Calculated properties

* rhombohedral Ga₂Al₂AsSb₃ (space group R3m), under uniaxial strain of -0.75% in the [0001] direction: r2SCAN meta-GGA cell parameter a 4.272 Å, lattice constant c 41.55 Å, theoretical density 4.806 g/cm^3, average distance from each atom to its closest neighbor 2.579 Å, smallest first-neighbour distance of aluminum 2.563 Å, maximum first-shell bond length around aluminum 2.663 Å
* stannite CuZn₂InSe₄, under 2 GPa pressure: DFT (PBE) lowest zone-center optical phonon frequency (negative if imaginary) 59.32 cm-1
* orthorhombic Pd₃Nb₂Se₈ (space group Pbam), (010) plane strained biaxially by -3.6%: PBE0 calculated E_gap 1.38 eV
* hexagonal FePt₉ (space group P6̄m2): DFT (PBE) theoretical density 19.51 g/cm^3, average distance from each atom to its closest neighbor 2.721 Å, cell parameter a 2.754 Å, lattice constant c 23.48 Å, ⟨d⟩ from the Pt site to its 12 NNs 2.806 Å
* rhombohedral Ge₂SSe (space group R3̄m): DFT-LDA (remark: doubtful: it includes the strain energy of another functional's geometry) formation energy -0.29 eV atom⁻¹
* cubic Ti₃SnC₄ (space group P4̄3m): PET-OMat-S (machine-learned potential) atomic volume 14.1 Å^3/atom
* hexagonal In₂CO (space group P6̄m2): HSE06 hybrid DFT calculated E_gap 0.00 eV
* monoclinic Tl₅Sb₄Bi (space group Cm): PET-OMat-S (machine-learned potential) (remark: without LO-TO splitting) ω_max(Γ) 128 cm-1
* rhombohedral MnSiO₃ (space group R3̄): HSE06 hybrid DFT calculated E_gap 5.28 eV
* monoclinic Sc₂GeSiO₇ (space group Cm): r²SCAN+D3(BJ)-ATM calculated min. direct gap 5.181 eV
* rhombohedral Y₂ScAlN₄ (space group R3̄m), (101̄0) plane strained biaxially by +0.5%: DFT-LDA atomic volume 11.8 Å^3/atom
* trigonal GeSi₃O₈ (space group P3), +2.4% biaxial strain parallel to (0001), zero out-of-plane strain: DFT (PBEsol) ΔE vs. the undeformed cell 2.977 meV/atom, average in-plane normal stress (+ tensile, − compressive) 1.495 GPa
* rhombohedral LaLuAl₂O₆ (space group R32): HSE06@PBE calculated min. direct gap 7.391 eV
* orthorhombic TiSi (space group Cmmm), under uniaxial strain of +1% in the [010] direction: DFT (PBEsol) density of electronic states g(E) within roughly 0.2 eV on either side of the Fermi level 0.575 states/eV per atom, ΔE vs. the undeformed cell 0.587 meV/atom, σ (uniaxial, tension positive) 1.091 GPa
* Ta2InSnS4 (space group P-6m2), +1.5% uniaxial strain along [0001]: DFT (PBEsol) average lateral strain -0.135 %
* rhombohedral Hg₃ZnSSe₃ (space group R3m): PET-OMat-S (machine-learned potential) lowest zone-center optical phonon frequency (negative if imaginary) 20.31 cm-1
* wurtzite ZnTe (space group P63mc): DFT (PBE) G_VRH 20.26 GPa, VRH Young's modulus 53.00 GPa, stiffness matrix element C11 73.42 GPa, stiffness matrix element C12 35.86 GPa, stiffness matrix element C13 27.30 GPa [measured: ZnTe (F-43m): shear modulus 23.5 GPa, Young's modulus 61.1 GPa]
* CuAu-type NbIr: DFT (PBE) cell parameter a 2.871 Å, lattice constant c 3.891 Å, theoretical density 14.76 g/cm^3, average distance from each atom to its closest neighbor 2.812 Å [measured: a = 2.85, c = 3.861 Å (diffraction), density 15.2 g/cm³ (L1_0)]
* orthorhombic Fe₃Co₂Ni (space group Cmmm), under uniaxial strain of -1.5% in the [100] direction: DFT (PBEsol) density of electronic states g(E) within roughly 0.2 eV on either side of the Fermi level 0.934 states/eV per atom, electron spin polarization in an energy window around EF -65.27 %, largest local magnetic moment (spin contribution) 2.643 Bohr magnetons, ΔE vs. the undeformed cell 0.814 meV/atom, σ (uniaxial, tension positive) -1.545 GPa
* fcc Ir (space group Fm3̄m): DFT (PBE) stiffness matrix element C44 256.4 GPa, polycrystalline Poisson's ratio ν (Hill average) 0.238, isotropic aggregate VP 5.407 km/s, transverse sound velocity vt of the polycrystalline aggregate 3.170 km/s, Debye temperature derived from elastic moduli 429.1 K [measured: C44 256 GPa (fcc, 298 K), Poisson's ratio 0.26, longitudinal speed of sound 5285 m/s (polycrystal, 293 K), transverse speed of sound 3050 m/s (fcc), Debye temperature 420 K (calorimetric, fit of specific heat)]
* 3C-GaP, shear strain of +3% between the [110] and [001] directions: DFT (PBEsol) average distance from each atom to its closest neighbor 2.339 Å, smallest first-neighbour distance of gallium 2.339 Å, maximum first-shell bond length around gallium 2.369 Å
* monoclinic B₃AlP₂As₂ (space group Cm): DFT (PBEsol) (remark: doubtful) Debye temperature derived from elastic moduli 608.3 K
* half-Heusler LuPtBi (space group F-43m): PW91 density of electronic states g(E) within roughly 0.2 eV on either side of the Fermi level 0.082 states/eV per atom
* CdZnCl4, sheet: HSE06@PBE electron affinity χ 3.56 eV
* monoclinic InGaAl₂P₄ (space group Pm), under uniaxial strain of +1.5% in the [010] direction: DFT (PBEsol) atomic volume 21.6 Å^3/atom
* tetragonal FeCoB₂ (space group I4̄m2), under uniaxial strain of +1% in the [100] direction: PET-OMat-S (machine-learned potential) atomic volume 7.9 Å^3/atom
* monoclinic MoSeS (space group C2/m), (100) plane strained biaxially by -1%: r²SCAN+D3(BJ) (remark: doubtful) average electron effective mass 0.57 m_e
* orthorhombic Ti₃VO₈ (space group Immm): DFT (PBE) largest local magnetic moment (spin contribution) 0.878 Bohr magnetons
* monoclinic HfGe₃Si₂N₈ (space group Pm): DFT (PBE) (remark: doubtful) directionally averaged hole effective mass (harmonic mean) 1.477 m_e
* orthorhombic FeMnPtNi (space group Pmmm), (001) plane strained biaxially by +2%: DFT (PBEsol) density of electronic states g(E) within roughly 0.4 eV on either side of the Fermi level 0.921 states/eV per atom, largest local magnetic moment (spin contribution) 3.174 Bohr magnetons, ΔE vs. the undeformed cell 7.367 meV/atom, average in-plane normal stress (+ tensile, − compressive) 4.584 GPa
* rhombohedral Ga₃AlP₃As (space group R3m), (0001) plane strained biaxially by +1%: GFN1-xTB (tight binding) ΔE vs. the undeformed cell 1.962 meV/atom, average in-plane normal stress (+ tensile, − compressive) 1.393 GPa
* AuBiTe2 (space group P3m1): rev-vdW-DF2 atomic volume 37.4 Å^3/atom